Simulation summary

r2SCAN meta-GGA run on tetragonal YNbO4 (I41/a), +1% biaxial strain in the (001) plane finished: atomic volume = 12.5 Å^3/atom; vs experiment: unstrained YNbO4 (C2/c): volume 12.22 Å³/atom (diffraction)
revTPSS run on RbBeP (P6₃/mmc) finished: atomic volume = 22.4 Å^3/atom
PET-OMAD-S (machine-learned potential) run on SnPb₉Si₂ (P4̄m2) finished: formation energy per atom = 0.32 eV/atom
r2SCAN+rVV10 run on Ni₅TiS₂ (I4/mmm) finished: formation energy per atom = -0.50 eV/atom
HSE06 hybrid DFT run on WPd₂Ag (P4/mmm), 16 GPa finished: calculated bandgap energy = 0.00 eV
GGA-PBEsol run on Co8NiPd (P3m1) finished: formation energy per atom = 0.05 eV/atom
r2SCAN meta-GGA run on NaLi₂AcP₂ (P3̄m1), under uniaxial strain of -0.8% in the [0001] direction (remark: doubtful: the cell may not be fully relaxed) finished: strain-induced change in total energy = 0.358 meV atom⁻¹, stress along the uniaxial loading direction (positive for tension) = -0.843 GPa
HSE06 hybrid DFT run on Nb₄AlSn (I422) (remark: without LO-TO splitting) finished: highest phonon wavenumber at q = 0 (without LO–TO splitting) = 394 cm⁻¹
vdW-DF-cx run on IrPtAg₂Al₄ (P4mm) finished: DOS within ~0.2 eV of EF = 0.301 states/eV per atom
r2SCAN meta-GGA run on ScMnGe (P4/nmm) finished: DOS within ~0.2 eV of EF = 0.493 states/eV per atom, spin polarization P close to the Fermi level = -52.27 %, maximum site-projected spin moment = 3.886 μB
vdW-DF3-opt2 run on Ru₂As₃P (Pm) finished: atomic volume = 16.4 Å^3/atom
GGA-PBEsol run on HfTa3Zr4 (Cmmm) finished: DOS within ~0.2 eV of EF = 1.532 states/eV per atom
PBEsol+U run on KNaMnCl6 (C2), spins up-up-down (remark: doubtful) finished: energy difference ΔE with respect to the FM-initialised solution = 0.607 meV per Mn atom
SOGGA11 run on C₁₂H₈AgN₅O₃ (C2), 3 GPa (remark: doubtful) finished: direction-averaged hole mass mh (harmonic mean) = 4.421 m_0
GGA-PBEsol run on BaPbRhGe₂ (I4mm) finished: atomic volume = 23.1 Å^3/atom
HSE06 hybrid DFT run on Ag₄InBi (F4̄3m) finished: atomic volume = 21.2 Å^3/atom
r2SCAN meta-GGA run on In₅GaN₃As₃ (Cm) finished: density = 6.169 g/cm3, average distance from each atom to its closest neighbor = 2.250 Å, cell parameter a = 16.69 Å, unit-cell parameter b = 3.901 Å, lattice parameter c = 7.739 Å, conventional-cell β = 103.3 degrees
r2SCAN+D3(BJ) run on C₆H₄Br₂O₂S (Pc), under biaxial strain of +2% in the (001) plane, other dimensions fixed finished: average distance from each atom to its closest neighbor = 1.342 Å, minimum distance from S to its nearest neighbors = 1.724 Å, maximum distance from S to its first-shell neighbors = 1.724 Å
r2SCAN meta-GGA run on Mn₄CrSi₃ (I4/mcm) (remark: doubtful) finished: formation energy per atom = -0.29 eV/atom
HLE17 run on InGa₅Te₃Se₃ (Cm) finished: me* = 0.33 m_0
r2SCAN meta-GGA run on Ag2AlGaS4 (I-42m) finished: incompressibility = 70 GPa
SG4 run on Ta5W2 (C2/m), -1.5% biaxial strain in the (001) plane, other dimensions held finished: DOS within ~0.2 eV of EF = 0.892 states/eV per atom
HSE06 hybrid DFT run on TiNb₃C₄ (Pmm2) finished: DOS within ~0.2 eV of EF = 0.349 states/eV per atom
WC run on Hf₃CrN₄ (R3̄m) (remark: doubtful: it includes the strain energy of another functional's geometry) finished: formation energy per atom = -1.79 eV/atom
rev-vdW-DF2 run on InHSe (P1̄) finished: atomic volume = 25.3 Å^3/atom
PBEsol+SOC run on U4ReOsAl6 (P-3m1), +3% uniaxial strain along [0001] finished: net magnetic moment μ = 0.55 μB per atom
GGA-PBEsol run on Co2B (I4/mcm) finished: formation energy per atom = -0.31 eV/atom
optPBE-vdW run on Ru4CoCu3Al8 (Amm2) finished: atomic volume = 13.4 Å^3/atom
PET-OMat-S (machine-learned potential) run on cubic Ba₂BiTaO₆ finished: atomic volume = 16.4 Å^3/atom
GGA-PBEsol run on CoRuCuAl2 (P4mm), +1.8% shear strain between [001] and [100] finished: calculated bandgap energy = 0.00 eV
GGA-PBEsol run on MoCo₂Ti (I4/mmm) finished: formation energy per atom = -0.13 eV/atom
HSE06 hybrid DFT run on In3GaAl2Sb6 (Pmm2) finished: calculated minimum direct band gap = 0.851 eV